DFT results

r2SCAN meta-GGA predicts that PtGe2 in Pa-3, #205 has an enthalpy of formation of -0.23 eV/atom.
r2SCAN meta-GGA gives Mg3Ir in P6_3cm, #185 an enthalpy of formation of -0.35 eV/atom.
r2SCAN meta-GGA gives Mg3Rh4As in Im-3m, #229 an enthalpy of formation of -0.59 eV/atom.
r2SCAN meta-GGA gives Na3AsS4 in I-42m, #121 an enthalpy of formation of -0.86 eV/atom.
r2SCAN meta-GGA gives SrPd2Zn3 in P6/mmm, #191 an enthalpy of formation of -0.56 eV/atom.
DFT (PBEsol) gives CeNi4Ga in Cmmm, #65 an enthalpy of formation of -0.47 eV/atom.
r2SCAN meta-GGA predicts that B2 NiSi in Pm-3m, #221 has an enthalpy of formation of -0.24 eV/atom. Experimentally, NiSi (Pnma) has a formation enthalpy of -86.3 kJ/mol, or -0.447 eV/atom.
r2SCAN meta-GGA gives Tl2CaO2 in P-3m1 an enthalpy of formation of -1.71 eV/atom.